DFT results

At the PBEsol level, K2PtS2 (Cmc2_1) shows a formation energy of -1.0 eV per atom.
At the SevenNet-l3i5 (machine-learned potential) level, Fe2BiSbO8 (Immm) (remark: not the ground state; doubtful: the cell and its end members may not have kept one structure) shows an energy of mixing from FeBiO4 and FeSbO4 in the Cmmm structure of 7.191 meV/atom.
At the LAK level, MgAg2SnSe4 (I-42m) (remark: doubtful: it includes the strain energy of another functional's geometry) shows a formation energy of -0.6 eV per atom.
At the HSE06 level, Zn2CdHgS3Se (Amm2) (+0.75% biaxial strain parallel to (100)) shows a calculated band gap of 1.5 eV.
According to HSE12s, L12 MnNi3 (+0.8% biaxial strain parallel to (001)) (remark: doubtful: the cell isn't fully relaxed; without LO-TO splitting) has a highest zone-center phonon frequency of 275 cm⁻¹.
At the r2SCAN+SOC level, LaIn2Ge2 (P-3m1) shows a calculated band gap of 0.0 eV.
According to LDA, PbO2 (I41/amd) (+3% biaxial strain in the (100) plane, other dimensions held) has a density of states within about 0.2 eV of the Fermi level of 0.561 states/eV per atom, an energy relative to the unstrained cell of 21.34 meV/atom and a mean in-plane stress, positive in tension of 6.912 GPa.
According to MS-PBEl, Pb2AlTaO6 (Pmm2) has a mean electron effective mass of 0.43 electron masses.
At the PBEsol level, KLiZnTe2 (I-4m2) (remark: doubtful) shows a hole mass (harmonic mean over directions) of 0.633 m_e.
According to LDA, Hf3S3Se2Te (P3m1) has a density of states within about 0.2 eV of the Fermi level of 0.211 states/eV per atom.
At the HSE06 level, Ga2GeSe (I-42d) shows a calculated band gap of 1.1 eV.
According to PET-OMat-S+D3(BJ) (machine-learned potential), MgIn2SnO6 (P-3m1) has a bulk modulus of 88 GPa.
According to PBEsol, VWCN (R-3m) has an elastic constant C33 of 516.6 GPa, an elastic constant C44 of 68.32 GPa, a Poisson's ratio (Hill average) of 0.351, a longitudinal speed of sound in a polycrystal of 6.318 km/s, a transverse speed of sound in a polycrystal of 3.027 km/s and an elastic Debye temperature of 478.4 K.
At the PBEsol level, AlBP2 (P-4m2) shows a volume of 16 Å³ per atom.
At the vdW-DF3-opt1 level, CaGaAlS4 (P4/nbm) shows a calculated smallest direct gap of 2.369 eV.
According to HSE06+D3(BJ), α-Bi2SeO5 (+0.8% biaxial strain parallel to (100)) has a calculated band gap of 4.0 eV.
At the r2SCAN level, TaRuAl (P-62m) (remark: doubtful) shows a resistivity at 300 K of 121 μΩ cm.
According to HSE06, Sc2GaAlN4 (P3m1) has a lattice constant a of 3.323 Å, a lattice constant c of 10.51 Å, a density of 4.009 g/cm³ and a mean distance to the nearest neighbour of 1.974 Å.
According to r2SCAN, RbIrTe2 (P6_3/mmc) (in the CsIrTe2 lattice) has a calculated smallest direct gap of 1.164 eV.
At the HSE06 level, Heusler Co2MnGa (Fm-3m) (uniaxially strained by +1.5% along [111]) shows a density of states within about 0.2 eV of the Fermi level of 0.266 states/eV per atom, a spin polarisation near the Fermi level of -6.31 % and a largest spin moment on one atom of 4.014 μB. When unstrained Co2MnGa (L21, Fm-3m) is measured, the ordered moment is 3 μB (for Mn).
At the LDA level, Zr2RuHg (P4/mmm) (remark: without LO-TO splitting) shows a highest zone-center phonon frequency of 235 cm⁻¹.
At the r2SCAN level, GeHf3C3Sn (Amm2) shows a formation energy of 0.2 eV per atom.
According to PBEsol, In3Si2Bi2 (C2/m) has a density of 7.426 g/cm³, a mean distance to the nearest neighbour of 2.699 Å, a lattice constant a of 18.17 Å, a lattice constant b of 4.024 Å, a lattice constant c of 5.010 Å and a β of the conventional cell of 92.05 °.
At the LDA level, ZrTe2 (R-3m) (under an applied pressure of 1.5 GPa) (remark: without LO-TO splitting) shows a highest zone-center phonon frequency of 225 cm⁻¹.
At the HSE06 level, Au5Cd (P-62m) shows a density of states within about 0.2 eV of the Fermi level of 0.231 states/eV per atom.
At the mBJ level, GaBP2 (R3m) (+0.5% biaxial strain parallel to (10-10)) shows a calculated smallest direct gap of 1.907 eV.
According to PBEsol, PdF4 (Fdd2) has a volume of 13 Å³ per atom. Measurements on it find a volume of 12.57 Å³/atom (diffraction).
According to r2SCAN, Cs4Mg2Cd2AsP3 (Fmm2) has a formation energy of -0.7 eV per atom.
According to r2SCAN, tetragonal FeSi2 (uniaxially strained by -1% along [001]) has a volume of 12 Å³ per atom. Experiment gives unstrained FeSi2 (P4/mmm) a volume of 12.47 Å³/atom (diffraction).
According to OFR2, FeCo2PdN (P4/mmm) (under +2.25% shear between [110] and [001]) has a net magnetic moment of 1.2 μB per atom.
At the SOGGA level, Mn2FeCoAl8 (I4/mmm) shows a net magnetic moment of 0.2 μB per atom.
At the LDA level, CsYIn2Br6 (R3) (remark: doubtful: it relaxed to a cell whose proportions differ from the given one's by over 8%) shows a volume of 35 Å³ per atom.